Computed values

formula, space group, functional, volume [Å³ per atom], experiment
VMn, Pm-3m, PBEsol, 11.4, volume 12.19 Å³/atom (diffraction)
CoMnSe₂, "I-42d, no. 122", r2SCAN, 22.9, -
AsMnOY, "P4/nmm, no. 129", r2SCAN+rVV10, 21.9, -
B₂O₆ThZn, "P-42₁m, no. 113", LDA, 11.9, -
CoHfNi, "I4mm, no. 107", r2SCAN, 14.1, -
cubic perovskite strontium chromite, -, r2SCAN, 11.1, -
GeH₂O₄Sr, "I-42d, no. 122", r2SCAN, 11.3, -
H₂O₄SiSr, "P4bm, no. 100", r2SCAN, 10.9, -
CoO₂Sr, "P4/nmm, no. 129", r2SCAN, 15.4, -
CaOSeZn, "P6₃mc, no. 186", r2SCAN, 18.7, -